[DFT (PBEsol)] HfNb11 [#71]: density of states N(E) averaged over approximately EF ± 0.4 eV = 1.401 states/eV per atom
[DFT (r2SCAN)] Mn3P [I-4], -0.8% uniaxial strain along [001]: density of states N(E) averaged over approximately EF ± 0.4 eV = 0.578 states/eV per atom, degree of spin polarisation around EF = -18.82 %, highest spin moment of any atom = 3.416 μ_B
[LAK] Cd3Se2Te [P2/m]: density of states N(E) averaged over approximately EF ± 0.4 eV = 0.175 states/eV per atom
[vdW-DF3-opt2] TiWNi2Si2 [#11]: density of states N(E) averaged over approximately EF ± 0.4 eV = 0.625 states/eV per atom
[DFT (r2SCAN)] Zn4Ga2N [#141], on the lattice of Mg4Ga2N: density of states N(E) averaged over approximately EF ± 0.4 eV = 0.242 states/eV per atom
[r²SCAN+D3(BJ)] V3ZrS8 [R-3m], on the lattice of Hf3ZrS8: density of states N(E) averaged over approximately EF ± 0.4 eV = 0.633 states/eV per atom, degree of spin polarisation around EF = 84.13 %, highest spin moment of any atom = 1.345 μ_B
[SOGGA11] CdCr2VO6 [#146], R3 order with 100% unlike pairs: density of states N(E) averaged over approximately EF ± 0.4 eV = 0.397 states/eV per atom, degree of spin polarisation around EF = 89.27 %, highest spin moment of any atom = 2.791 μ_B
[hybrid DFT (HSE06)] MnCoPd2Ni8 [#2], +0.8% biaxial strain in the (001) plane: density of states N(E) averaged over approximately EF ± 0.4 eV = 0.250 states/eV per atom, degree of spin polarisation around EF = -17.87 %, highest spin moment of any atom = 4.029 μ_B
[hybrid DFT (HSE06)] Si6C5Sn [#156]: density of states N(E) averaged over approximately EF ± 0.4 eV = 0.174 states/eV per atom
[DFT (r2SCAN)] Mo4V5CrCo2 [#12]: density of states N(E) averaged over approximately EF ± 0.4 eV = 1.256 states/eV per atom, arithmetic mean of the Voigt and Reuss shear moduli = 78.14 GPa, Young's modulus (Voigt–Reuss–Hill average) = 211.8 GPa, polycrystalline Poisson's ratio ν (Hill average) = 0.355, polycrystalline P-wave velocity = 6.437 km/s, isotropic aggregate VS = 3.050 km/s
[LDA+U] strontium iron tungstate [#225], spins ferromagnetic: density of states N(E) averaged over approximately EF ± 0.4 eV = 0.163 states/eV per atom, degree of spin polarisation around EF = -89.32 %, highest spin moment of any atom = 3.913 μ_B [experimental value: Sr2FeWO6 (P21/c): ordered moment = 3.86 μB (for Fe, 10 K, neutron powder diffraction)]
[vdW-DF-cx] Ta5NbS8 [#6]: density of states N(E) averaged over approximately EF ± 0.4 eV = 0.400 states/eV per atom
[DFT (r2SCAN)] Sc2Ti2BiSb [I4mm]: density of states N(E) averaged over approximately EF ± 0.4 eV = 1.056 states/eV per atom
[WC] La5Cd2Sn [#140]: density of states N(E) averaged over approximately EF ± 0.4 eV = 1.358 states/eV per atom
[optB88-vdW] TiRh [Pmma]: density of states N(E) averaged over approximately EF ± 0.4 eV = 1.053 states/eV per atom
[DFT (PBEsol)] Co6NiTa2V2 [#156], -4.5% biaxial strain in the (0001) plane: density of states N(E) averaged over approximately EF ± 0.4 eV = 0.809 states/eV per atom, strain energy = 78.17 meV per atom, average in-plane normal stress (+ tensile, − compressive) = -23.82 GPa
[DFT (PBEsol)] FeCo3 [#59] (remark: doubtful: the run may have ended in a false, metastable or unconverged electronic or spin state): density of states N(E) averaged over approximately EF ± 0.4 eV = 1.576 states/eV per atom, degree of spin polarisation around EF = -0.54 %, highest spin moment of any atom = 2.323 μ_B
[DFT (PBEsol)] manganese mononitride [#139]: density of states N(E) averaged over approximately EF ± 0.4 eV = 0.542 states/eV per atom, highest spin moment of any atom = 2.758 μ_B [experimental value: MnN (theta-MnN, tetragonally distorted NaCl type, I4/mmm): ordered moment = 3.3 μB (for Mn, 300 K, neutron powder diffraction)]
[DFT (r2SCAN)] HfZrC2 [#187]: density of states N(E) averaged over approximately EF ± 0.4 eV = 0.165 states/eV per atom, ΔE vs. P63/mmc order = 8.892 meV per atom
[vdW-DF-cx] ZrTiC2 [P-3m1]: density of states N(E) averaged over approximately EF ± 0.4 eV = 0.171 states/eV per atom
[HSE12] Hf2Ti2Hg2AlGa [Pmm2]: density of states N(E) averaged over approximately EF ± 0.4 eV = 0.586 states/eV per atom
[hybrid DFT (HSE06)] WCo4NiSi9 [#160], -2.4% uniaxial strain along [1-100]: density of states N(E) averaged over approximately EF ± 0.4 eV = 0.248 states/eV per atom
[GAM] CoIrF6 [R-3]: density of states N(E) averaged over approximately EF ± 0.4 eV = 0.691 states/eV per atom, degree of spin polarisation around EF = -82.21 %, highest spin moment of any atom = 2.839 μ_B
[DFT (PBEsol)] HfZr3Co4Pt4In4 [#215], spins tetrahedral: density of states N(E) averaged over approximately EF ± 0.4 eV = 0.691 states/eV per atom, highest spin moment of any atom = 1.276 μ_B